Calculated properties

Calculations on intermetallic Mg$_{3}$Y$_{2}$Au$_{4}$ (P$\bar{3}$m1) with optB88-vdW (remark: doubtful: it includes the strain energy of another functional's geometry) yield an E$_{f}$ of -0.71 eV atom⁻¹. Calculations on a two-dimensional structure of CdPb$_{2}$O$_{2}$I$_{2}$ (C2/m) (number of layers: 1) with r²SCAN+rVV10 yield an E$_{f}$ of -1.14 eV atom⁻¹. With PBEsol, we obtain for In$_{2}$TaNbO$_{8}$ (indium tantalum niobium oxide) (P2) an E$_{f}$ of -2.40 eV atom⁻¹. With MACE-MPA-0 (machine-learned potential), we obtain for Ge3C (R-3m) an E$_{f}$ of 0.52 eV atom⁻¹. With mBEEF, we obtain for LiMg$_{2}$InSe$_{4}$ (lithium magnesium indium selenide) (Ama2) an E$_{f}$ of -1.19 eV atom⁻¹. Calculations on HfZr4Zn5 (P4/mmm) with r²SCAN+SOC (remark: doubtful: it includes the strain energy of another functional's geometry) yield an E$_{f}$ of -0.31 eV atom⁻¹. Calculations on 2H-ZnSe with r2SCAN yield an E$_{f}$ of -0.84 eV atom⁻¹. As measured, ZnSe (F-43m) has a formation enthalpy of -163 kJ/mol, or -0.8447 eV/atom (298 K). Calculations on TlLaCu$_{2}$Cl$_{6}$ (thallium lanthanum copper chloride) (R$\bar{3}$) with PBEsol yield an E$_{f}$ of -1.31 eV atom⁻¹. Calculations on Ga2PAs (P21/m) with HSE06 yield an E$_{f}$ of -0.32 eV atom⁻¹. Calculations on intermetallic Ni$_{4}$InSn$_{6}$ (I$\bar{4}$2m) with HSE06 (remark: doubtful: it includes the strain energy of another functional's geometry) yield an E$_{f}$ of -0.12 eV atom⁻¹. With LDA, we obtain for Sc$_{6}$Se$_{2}$S$_{3}$ (C2/m) (remark: doubtful: it includes the strain energy of another functional's geometry) an E$_{f}$ of -1.85 eV atom⁻¹. Calculations on NbCr2Se6 (C2/m) with r²SCAN+rVV10 yield an E$_{f}$ of -0.78 eV atom⁻¹. Calculations on NbPtSi (niobium platinum silicide) (Pnma) with r2SCAN yield an E$_{f}$ of -0.86 eV atom⁻¹. Calculations on Ta$_{2}$NiSi$_{2}$ (tantalum nickel silicide) (C2/m) with r2SCAN yield an E$_{f}$ of -0.66 eV atom⁻¹. With r2SCAN, we obtain for monoclinic TiBa$_{2}$O$_{4}$ an E$_{f}$ of -3.29 eV atom⁻¹. In the lab, it shows a formation enthalpy of -2243 kJ/mol, or -3.321 eV per atom. With rVV10, we obtain for a sheet of Ag2TcI6 (R-3) (1 layer) an E$_{f}$ of -0.32 eV atom⁻¹.